[PET-OMat-S+D3(BJ) (machine-learned potential)] GeGaPSe (P3m1): bulk modulus K = 40 GPa
[LDA] In6As5Sb (P3m1): V/N = 28 Å³/atom
[r²SCAN] Ge6SiC (P3m1), -2.4% biaxial strain in the (0001) plane: DOS within ~0.2 eV of EF = 0.076 states/eV per atom, strain energy = 15.43 meV atom⁻¹, ⟨σ∥⟩ (tension positive) = -5.252 GPa
[PET-OMat-S+D3(BJ) (machine-learned potential)] NS2 (P-1), at p = 4.5 GPa: V/N = 15 Å³/atom
[HSE] Si2PN3 (P21), lattice parameters set to Ge2PN3 values: calculated direct gap Eg,dir = 3.072 eV, optical transition energy (median) = 6.850 eV
[GGA-PBEsol] Cu6Fe2SnS8 (copper iron tin sulfide) (P-4m2), (001) biaxial strain, ε = +3% (remark: not the ground state): DOS within ~0.4 eV of EF = 0.471 states/eV per atom, spin polarization around the Fermi energy = 21.33 %, maximum site-projected spin moment = 2.066 Bohr magnetons, strain energy = 10.27 meV atom⁻¹, ⟨σ∥⟩ (tension positive) = 3.128 GPa
[HSE] Ti3Si5C8 (P3m1) (remark: doubtful: it includes the strain energy of another functional's geometry): formation energy per atom = -0.2 eV atom⁻¹
[r²SCAN] In2Ag2S3Te (C2): V/N = 27 Å³/atom
[SevenNet-0 (machine-learned potential)] Sc-V-Ru compound Sc3VRu4 (R-3m): formation energy per atom = -0.5 eV atom⁻¹
[TPSS] VO2 (Pa-3): net magnetic moment μ = 0.3 μB/atom
[r²SCAN] Ti-Mo-Ni compound Ti2MoNi (P4/mmm), lattice parameters set to Ti2MoPd values: DOS within ~0.2 eV of EF = 0.908 states/eV per atom, mean Fermi speed = 3.100 10⁵ m/s, polycrystalline shear modulus in the Voigt-Reuss-Hill approximation = 38.60 GPa, Hill-averaged Young's modulus = 105.1 GPa, elastic constant C13 = 71.62 GPa, elastic constant C33 = 217.1 GPa
[LAK] PbCdSeTe (P4/nmm), lattice parameters set to CdHgSeTe values: DOS within ~0.2 eV of EF = 0.156 states/eV per atom
[rSCAN] post-aragonite CaCO3 (Pmmn), at 6 GPa: V/N = 10 Å³/atom; vs experiment: CaCO3 (R-3c) at ambient pressure: volume 12.27 Å³/atom (diffraction)
[HISS] Ta2Se3 (tantalum selenide) (P21/m), biaxially strained by +3% in the (001) plane, cell otherwise fixed: calculated bandgap = 0.0 eV
[MACE-MPA-0 (machine-learned potential)] Ta-Cr compound Ta11Cr (Cmmm): V/N = 18 Å³/atom
[DSH] C18H8N4O2 (C2/m), at p = 2 GPa: calculated bandgap = 3.3 eV
[GGA-PBEsol] SnMg4SiO8 (P3m1), uniaxial [1-100] strain of -2%: V/N = 11 Å³/atom
[rev-vdW-DF2] HNiSe2 (Pmn21), on the lattice of HNiS2: DOS within ~0.2 eV of EF = 0.345 states/eV per atom
[WC] Ti-Ir-Co-Pt compound TiIrCoPt (F-43m): DOS within ~0.2 eV of EF = 1.472 states/eV per atom, mean Fermi speed = 1.841 10⁵ m/s, spin polarization around the Fermi energy = -43.68 %, maximum site-projected spin moment = 1.414 Bohr magnetons
[GGA-PBEsol] Mn-Au-Cd compound MnAu4Cd3 (I4/mmm): net magnetic moment μ = 0.5 μB/atom
[GGA-PBEsol] KCuC2 (potassium copper carbide) (P4/mmm): softest optical mode frequency at q = 0 (negative if unstable) = 63.08 cm⁻¹, onset of the high-absorption region (α ≥ 10/μm) = 2.057 eV, optical reflectivity at a wavelength of 589 nm = 25.55 %, real part of the complex refractive index at 589 nm = 2.882, optical constant k at λ = 589 nm = 0.645, real part of the complex refractive index at 193 nm = 1.628
[GGA-PBEsol] Co-Fe compound CoFe (C2/m): shortest interatomic distance involving Co = 2.393 angstrom
[GGA-PBEsol] CuSb (copper antimonide) (P21/m), at p = 8 GPa: DOS within ~0.2 eV of EF = 0.378 states/eV per atom, mean Fermi speed = 10.16 10⁵ m/s
[r²SCAN] YAg2AsO4 (P2/m): volumetric mass density = 6.732 g/cm^3, average nearest-neighbor distance = 2.258 angstrom, unit-cell parameter a = 5.765 angstrom, b = 3.333 angstrom, c-axis length = 6.185 angstrom, lattice parameter β (conventional cell) = 113.0 °